First-principles data

crystal & symmetry & system & theory & calculated band gap [eV] & experiment \\
\hline
Cu2InGaO4 & P-3m1 & - & DFT-r2SCAN & 0.79 & - \\
zinc-blende gallium antimonide & F$\bar{4}$3m, no. 216 & ε_[001] = +2%, uniaxial & DFT-PBEsol & 0.00 & unstrained GaSb (zinc blende, F-43m): band gap 0.72 eV (300 K, optical absorption) \\
Ba3AlNbO7 & I4mm & on the lattice of Sr3AlNbO7 & DFT-PBEsol & 0.00 & - \\
MoSeTe & - & freestanding sheet, isotropic in-plane strain of +2.4% & HSEsol & 1.62 & - \\
cubic perovskite rubidium magnesium fluoride & Pm$\bar{3}$m, no. 221 & - & DFT-PBE & 6.92 & - \\
CdZnSeS & Pmm2, no. 25 & -2% equibiaxial strain in (001) & GW (G0W0@PBE) & 1.60 & Cd0.5Zn0.5S0.5Se0.5 (wurtzite, P63mc): band gap 2.45 eV (film, 300 K, optical transmission) \\
Ga3AlAs4 & Pm & +3% shear strain between [001] and [100] & DFT-HSE06 & 1.18 & Ga0.75Al0.25As (alloy, F-43m): band gap 1.81 eV (film, 300 K, direct, reflectivity) \\
Li$_{2}$TaVO$_{6}$ & R$\bar{3}$, no. 148 & - & DFT-r2SCAN & 1.65 & - \\
Zn7S4Se3 & R3m & R3m order with 14% unlike pairs & DFT-PBEsol & 1.33 & - \\
alpha-quartz SiO2 & P3221 & +0.75% uniaxial strain along [0001] & HSE06@PBE & 7.66 & unstrained SiO2 (quartz, P3121): band gap 9.0 eV (approximate) \\
VSiO$_{4}$ & I4$_{1}$md, no. 109 & - & r2SCAN+rVV10 & 1.09 & - \\
cubic zinc(II) selenide & - & - & HSE06@PBE & 2.12 & band gap 2.58 eV (298 K, direct) \\